Calculated properties

crystal, space group, case, theory, remark, result, experiment
GaTaO4, Cmmm, +3% uniaxial strain along [100], PET-MAD-S 1.6 (machine-learned potential), -, energy difference ΔE with respect to the unstrained lattice 15.50 meV/atom; longitudinal stress in uniaxial tension (+) or compression (−) 14.97 GPa, -
γ-TiAl, P4/mmm, -, OFR2, -, V/N 16 Å3/atom, -
Sc4SnTe7, "P-3m1, trigonal", -, rVV10, doubtful: the gap is so narrow that the bands may be inverted, electron effective mass m* 0.76 m₀, -
PdRhBa2, "R3m, rhombohedral", uniaxial strain ε = +0.75% along [1-100], optB88-vdW, -, calculated band gap 0.0 eV, -
In2RhAu, "P4/mmm, tetragonal", -, PBEsol, -, lowest zone-centre optic mode frequency (negative when imaginary) 17.45 cm⁻¹, -
Nb2WAu2, I4/mmm, -, r2SCAN, -, volumetric mass density 14.77 g/cm^3; average nearest-neighbor distance ⟨dNN⟩ 2.814 Å; cell length a 3.345 Å; unit cell dimension c 15.35 Å; mean bond length between the W site and its 14 nearest neighbours 2.997 Å, -
Ba3SiO, "Imma, orthorhombic", under 1.5 GPa pressure, BEEF-vdW, -, V/N 30 Å3/atom, -
SnLi2F6, "P-31m, trigonal", -, SevenNet-0 (machine-learned potential), -, V/N 11 Å3/atom, -
InGaBAlP4, "Pm, monoclinic", uniaxial strain ε = -3.6% along [001], HSE06, -, V/N 19 Å3/atom, -
La3O4Br, "P4/mmm, tetragonal", -, MACE-MPA-0 (machine-learned potential), without LO-TO splitting, ω_max(Γ) 502 cm⁻¹, -
Mg4SSeTe2, "R3m, rhombohedral", -, PBEsol, -, heat of formation -1.0 eV/atom, -
InAlZn2Ag2Se6, "P1, triclinic", -, HSE06, -, heat of formation -0.7 eV/atom, -
FeInLa2O6, "R-3, rhombohedral", -, r2SCAN, not the ground state, heat of formation -2.7 eV/atom, -
ZnMo3, "Pm-3n, cubic", -, PBEsol, -, bulk resistivity at room temperature 77 micro-ohm cm, -
Sn3Al2SiO11, "P1, triclinic", -, rVV10, -, bulk modulus B0 38 GPa, -
InBPSb, "Pmm2, orthorhombic", -, LDA, -, V/N 20 Å3/atom, -
W2N, "P6_3/mmc, hexagonal", "(0001) biaxial strain, ε = -0.8%", PET-OMAD-S (machine-learned potential), -, V/N 12 Å3/atom, -
Zn3Pd2NiRh3Al3, "Imm2, orthorhombic", -, HISS, doubtful: the cell and its end members may not have kept one structure, alloy formation enthalpy from the F-43m parent compounds AlRhPdZn and AlRhNiZn 3.111 meV/atom, -
NbWSnP, Imm2, -, LDA, -, V/N 17 Å3/atom, -
GaAlIn2TeSe3, "Cm, monoclinic", -, LDA, doubtful: it includes the strain energy of another functional's geometry, heat of formation -0.4 eV/atom, -
HgCdS2, "P-4m2, tetragonal", -, AM05, -, alloy formation enthalpy from the F-43m parent compounds CdS and HgS 2.208 meV/atom, -
Al2W3Si4, "C2, monoclinic", -, PET-MAD-S 1.6 (machine-learned potential), -, bulk modulus B0 201 GPa, -
TiSiC2, "P-4m2, tetragonal", -, PBEsol on HSE06 bands + SOC, doubtful, electron mobility in the ab plane at room temperature 630.5 cm² V⁻¹ s⁻¹; electron mobility parallel to the applied stress at room temperature 630.5 cm² V⁻¹ s⁻¹, -
V2Sc2O7, "C2/m, monoclinic", -, LAK, -, largest local magnetic moment (spin contribution) 1.034 μB, -
AlGa3P2Sb2, "Cmm2, orthorhombic", -, r2SCAN, -, heat of formation -0.3 eV/atom, -
trigonal silver dicyanamide (AgC2N3), -, -, mTASK, -, calculated minimum direct band gap 4.734 eV, -
SbAsSSe2, "C2/m, monoclinic", -, r²SCAN+rVV10+SOC, doubtful: the cell and its end members may not have kept one structure, alloy formation enthalpy from the R-3m parent compounds Sb2SSe2 and As2SSe2 16.10 meV/atom, -
Al3CoRe2, "P4/mmm, tetragonal", -, r2SCAN, -, volumetric mass density 10.74 g/cm^3; average nearest-neighbor distance ⟨dNN⟩ 2.555 Å; cell length a 2.940 Å; unit cell dimension c 9.167 Å; mean bond length between the Re site and its 12 nearest neighbours 2.730 Å, -
SnZrS2Te2, "P3m1, trigonal", -, LDA, -, heat of formation -0.7 eV/atom, -
PbCdAgNaO4, "I-4, tetragonal", -, BEEF-vdW, -, electronic density of states near the Fermi level (within about 0.4 eV) 0.544 states/eV per atom; alloy formation enthalpy from the I-42m parent compounds Ag2CdPbO4 and Na2CdPbO4 -1.133 meV/atom, -
rhombohedral BiBaO3, -, "(11-20) biaxial strain, ε = +1.5%", HSE06, -, V/N 17 Å3/atom, unstrained BiBaO3 (R-3): volume 16.52 Å³/atom (diffraction)
SnZnCu2Se4, "I-42m, tetragonal", "(110) biaxial strain, ε = +1%", PBEsol, -, energy difference ΔE with respect to the unstrained lattice 1.558 meV/atom; mean in-plane stress (negative in compression) 1.099 GPa, -